Crystal  Space group  System  Theory  Result  measured
B32 LiCd  -  -  PBE  frequency of the lowest Γ-point optical mode (negative values denote imaginary frequencies) 111.1 1/cm  -
stannite Cu2CdSnSe4  I-42m  -0.8% biaxial strain in the (001) plane  PBEsol  frequency of the lowest Γ-point optical mode (negative values denote imaginary frequencies) 45.25 1/cm  -
MgSnN2  R3m  fixed MgGeN2 cell  PBE  frequency of the lowest Γ-point optical mode (negative values denote imaginary frequencies) 82.71 1/cm  -
Mg7HgSe6Te2  Amm2  -  PET-OMAD-S (machine-learned potential)  frequency of the lowest Γ-point optical mode (negative values denote imaginary frequencies) 21.54 1/cm  -
TiMoN2  P63/mmc  -  r2SCAN  frequency of the lowest Γ-point optical mode (negative values denote imaginary frequencies) 128.8 1/cm  -
In3GaAlSb5  Cm  -  PET-MAD-S 1.6+D3(BJ) (machine-learned potential)  frequency of the lowest Γ-point optical mode (negative values denote imaginary frequencies) 41.06 1/cm  -
vacancy-ordered double perovskite Cs2PtCl6  -  (001) plane strained biaxially by -0.75%  PBEsol  frequency of the lowest Γ-point optical mode (negative values denote imaginary frequencies) 49.11 1/cm; mean electronic dielectric constant ε∞ 3.274; long-wavelength index of refraction (isotropic average) 1.810  Cs2PtCl6 (Fm-3m): refractive index = 1.757 (on a powder)
TaVS5  Pm  -  PET-OMAD-S (machine-learned potential)  frequency of the lowest Γ-point optical mode (negative values denote imaginary frequencies) -37.07 1/cm  -
ordered Cd0.25Zn0.75S  Pm  (100) plane strained biaxially by -0.8%  PBEsol  frequency of the lowest Γ-point optical mode (negative values denote imaginary frequencies) 47.64 1/cm; mean electronic dielectric constant ε∞ 6.096; long-wavelength index of refraction (isotropic average) 2.469  -
half-Heusler MnPtSn  F-43m  -  PBEsol  frequency of the lowest Γ-point optical mode (negative values denote imaginary frequencies) 169.4 1/cm  -
Cd5S4Te  R3m  -  Stillinger-Weber (force field)  frequency of the lowest Γ-point optical mode (negative values denote imaginary frequencies) 43.06 1/cm  -
zinc-blende AlP  F-43m  -1% biaxial strain in the (001) plane  PBEsol  frequency of the lowest Γ-point optical mode (negative values denote imaginary frequencies) 440.1 1/cm; mean electronic dielectric constant ε∞ 8.294; long-wavelength index of refraction (isotropic average) 2.880; birefringence (ne − no) 0.017  unstrained AlP (zincblende, F-43m): electronic permittivity = 7.6 (300 K), refractive index = 3 (298 K)
Pt2Rh  P-3m1  -  SevenNet-l3i5 (machine-learned potential)  frequency of the lowest Γ-point optical mode (negative values denote imaginary frequencies) 52.17 1/cm  -
Ga5AlN6  R3  -  PBEsol  frequency of the lowest Γ-point optical mode (negative values denote imaginary frequencies) 143.2 1/cm; mean electronic dielectric constant ε∞ 5.629; long-wavelength index of refraction (isotropic average) 2.373; birefringence (ne − no) 0.038  -
MnNiBi2  P-3m1  -  SevenNet-l3i5 (machine-learned potential)  frequency of the lowest Γ-point optical mode (negative values denote imaginary frequencies) 83.79 1/cm  -
Ti2W5  Fmmm  -  PET-MAD-S 1.6 (machine-learned potential)  frequency of the lowest Γ-point optical mode (negative values denote imaginary frequencies) 35.41 1/cm  -